DFT results

[CHGNet 0.3.0 (machine-learned potential)] ordered Cs0.25K0.75Cl in Pm-3m, no. 221, (001) biaxial strain, ε = +1.6% (remark: without LO-TO splitting): top optical phonon = 138 cm⁻¹
[DFT-PBEsol] hexagonal tripotassium antimonide, (0001) biaxial strain, ε = +2% (remark: without LO-TO splitting): top optical phonon = 132 cm⁻¹
[PET-OMat-S (machine-learned potential)] In4Sb3N in P-43m, no. 215 (remark: without LO-TO splitting): top optical phonon = 379 cm⁻¹
[EAM (force field)] hcp Ag in P63/mmc, +1.5% biaxial strain in the (0001) plane, other dimensions held (remark: without LO-TO splitting): top optical phonon = 162 cm⁻¹
[DFT-PBEsol] ordered W0.5Mo0.5 in Cmmm, no. 65, (001) biaxial strain, ε = -4.5% (remark: without LO-TO splitting): top optical phonon = 248 cm⁻¹
[DFT-PBEsol] IrCo3GeSi3 in R3, no. 146 (remark: without LO-TO splitting): top optical phonon = 409 cm⁻¹
[DFT-PBEsol] Mg2CdZn3O6 in Cm, no. 8, uniaxial strain ε = -2.25% along [001] (remark: without LO-TO splitting): top optical phonon = 576 cm⁻¹
[DFT-PBE] ordered Sn0.125Si0.875 in Pm, no. 6 (remark: without LO-TO splitting): top optical phonon = 487 cm⁻¹
[SevenNet-0 (machine-learned potential)] Pb2HfTiO6 in R3m, no. 160 (remark: without LO-TO splitting): top optical phonon = 773 cm⁻¹
[Stillinger-Weber (force field)] CdHg3STe3 in Pmm2, no. 25, uniaxial strain ε = +1.5% along [100] (remark: without LO-TO splitting): top optical phonon = 324 cm⁻¹
[DFT-r2SCAN] BaAl2 in Fd-3m, no. 227 (remark: without LO-TO splitting): top optical phonon = 242 cm⁻¹
[DFT-r2SCAN] hcp cobalt metal in P63/mmc, no. 194, (0001) biaxial strain, ε = +0.8% (remark: without LO-TO splitting): top optical phonon = 116 cm⁻¹
[SevenNet-0 (machine-learned potential)] Ga2AlP2Sb in P3m1, no. 156 (remark: without LO-TO splitting): top optical phonon = 380 cm⁻¹
[DFT-PBEsol] D022 tantalum trialuminide in I4/mmm, no. 139 (remark: without LO-TO splitting): top optical phonon = 359 cm⁻¹
[DFT-PBEsol] TiGeO4 in P21/c, no. 14, -4.5% axial strain along [100] at fixed cross-section (remark: without LO-TO splitting): top optical phonon = 847 cm⁻¹
[MACE-MPA-0 (machine-learned potential)] barium aluminum niobate (Ba2AlNbO6) in P4/mmm, no. 123 (remark: without LO-TO splitting): top optical phonon = 631 cm⁻¹
[PET-MAD-S 1.6 (machine-learned potential)] HgPbSeTe in R3m, no. 160 (remark: without LO-TO splitting): top optical phonon = 148 cm⁻¹
[rigid-ion Morse (force field)] Mg2SnGeO6 in R3, no. 146 (remark: without LO-TO splitting): top optical phonon = 805 cm⁻¹
[PET-OMat-S (machine-learned potential)] ordered Cd1.5Mg1.5P2 in P-42m, no. 111 (remark: without LO-TO splitting): top optical phonon = 323 cm⁻¹
[DFT-PBEsol] rock-salt indium(III) nitride in Fm-3m, no. 225, (001)-plane biaxial strain: +2.4%, cell clamped out of plane (remark: without LO-TO splitting): top optical phonon = 286 cm⁻¹ [expt.: InN (F-43m): highest zone-centre phonon = 457 cm⁻¹ (film, Raman scattering)]
[vdW-DF2] BaAlSn in P-6m2, no. 187, lattice parameters set to BaAlGe values (remark: without LO-TO splitting): top optical phonon = 358 cm⁻¹
[PET-OMat-S (machine-learned potential)] NiIn4AuSn4 in C2, no. 5 (remark: without LO-TO splitting): top optical phonon = 174 cm⁻¹
[PET-OMAD-S (machine-learned potential)] Ca2NH in P-3m1, +4.5% shear strain between [11-20] and [1-100] (remark: without LO-TO splitting): top optical phonon = 744 cm⁻¹
[PBE+D3] ordered In0.5Al0.5Sb in R3m, no. 160, [11-20]–[0001] shear strain: +4.5% (remark: without LO-TO splitting): top optical phonon = 307 cm⁻¹
[MACE-MPA-0 (machine-learned potential)] TaW2B6 in P6/mmm (remark: without LO-TO splitting): top optical phonon = 805 cm⁻¹
[CHGNet 0.3.0 (machine-learned potential)] delta-WN in P-6m2, -1.5% biaxial strain in the (11-20) plane, other dimensions held (remark: without LO-TO splitting): top optical phonon = 304 cm⁻¹
[PET-MAD-S 1.6 (machine-learned potential)] YAl3B2N6 in P3m1, no. 156 (remark: doubtful: it relaxed to a cell whose proportions differ from the given one's by over 8%; without LO-TO splitting): top optical phonon = 849 cm⁻¹
[DFT-r2SCAN] Ge3As4 in I-43d, no. 220, (001) biaxial strain, ε = +0.8% (remark: without LO-TO splitting): top optical phonon = 266 cm⁻¹
[GFN1-xTB (tight binding)] SiGe in P3m1, +3% biaxial strain in the (0001) plane (remark: without LO-TO splitting): top optical phonon = 394 cm⁻¹ [expt.: Si0.5Ge0.5 (diamond-type random alloy, Fd-3m): highest zone-centre phonon = 490 cm⁻¹ (film, 300 K, Raman scattering)]
[MACE-MPA-0+D3(BJ) (machine-learned potential)] In4TeSeS2 in P3m1, no. 156 (remark: without LO-TO splitting): top optical phonon = 286 cm⁻¹
[GFN1-xTB (tight binding)] ordered Sn0.25Si0.75C in P3m1, no. 156 (remark: without LO-TO splitting): top optical phonon = 872 cm⁻¹
[PBE+D3(BJ)] ordered MoSe1.5Te0.5 in P3m1, no. 156, +1.5% axial strain along [0001] at fixed cross-section (remark: without LO-TO splitting): top optical phonon = 342 cm⁻¹